First-principles data

trigonal CoAl (space group P-3m1, trigonal), lattice fixed to that of CoFe by PW91 => theoretical band gap 0.00 eV; vs lab value: unstrained CoAl (Pm-3m): band gap = 0 eV (metallic, no gap)
orthorhombic LiGaS2 (space group Fdd2, orthorhombic) by revPBE (remark: doubtful: it includes the strain energy of another functional's geometry) => ΔE relative to the Pmn21 configuration -89.48 meV/atom
orthorhombic Nb2ZrMoO8 (space group Pmm2, orthorhombic), uniaxial strain ∥ [010]: -3% by DFT-PBEsol => average volume per atom 10.1 Å3/atom
PbO, isolated sheet by DFT (LDA) (remark: doubtful) => mean 2D Young's modulus 80.39 N/m
rhombohedral Al3GaO6 (space group R3, rhombohedral) by HSE06@PBE => theoretical Eg (direct) 6.707 eV; vs lab value: Al3GaO6 (alloy, R-3c): band gap = 7.88 eV (film, XPS energy-loss onset)
tetragonal In2AlP3 (space group I-4m2, tetragonal) by PET-MAD-S 1.6 (machine-learned potential) => average volume per atom 23.9 Å3/atom
PtSe2, isolated sheet, uniaxial strain of +2.4% in the sheet plane, transverse to the shortest primitive vector by GFN1-xTB (tight binding) => hole effective mass mh* harmonically averaged over directions 1.802 m_0, strain energy 3.312 meV/atom, uniaxial membrane stress (negative in compression) 1.116 N/m
trigonal MgCd2S2Se (space group P3m1, trigonal), -2.4% (11-20) biaxial strain, out-of-plane dimension fixed by DFT-PBEsol => avg. NN distance rNN 2.465 angstrom, minimum first-shell distance around Cd 2.486 angstrom, distance from cadmium to the furthest atom in its first coordination sphere 2.590 angstrom
trigonal Mg3Hg2ZnS6 (space group P3m1, trigonal) by HSE06+D3(BJ) => theoretical band gap 1.97 eV
orthorhombic Ba2OBr2 (space group Cmmm, orthorhombic) by DFT-PBE => heat of formation -2.37 eV/atom
orthorhombic CoIrGeSi (space group Pmm2, orthorhombic) by DFT-PBE => theoretical band gap 0.00 eV
ScGaN2 (space group C2/m), on the lattice of ScInN2 by DFT-PBE (remark: doubtful) => hole effective mass mh* harmonically averaged over directions 0.262 m_0
trigonal Ga5ScN6 (space group P3m1, trigonal) by PET-OMAD-S+D3(BJ) (machine-learned potential) => lowest zone-centre optic mode frequency (negative when imaginary) 58.00 cm⁻¹
NiAs-type CrSb (space group P63/mmc) by WC => density of states N(E) averaged over approximately EF ± 0.2 eV 0.525 states/eV per atom, mean magnitude of the group velocity on the Fermi surface 4.960 10⁵ m/s, spin polarization near the Fermi level 26.38 %, largest single-site spin moment (m_max) 2.947 μB; vs lab value: ordered moment = 2.7 μB (for Cr, 298 K, neutron diffraction)
orthorhombic YAlO3 (space group Imma, orthorhombic) by PW91 => hole effective mass mh* harmonically averaged over directions 1.014 m_0
orthorhombic W2MoSi6 (space group C222, orthorhombic) by DFT-r2SCAN => lowest zone-centre optic mode frequency (negative when imaginary) 162.0 cm⁻¹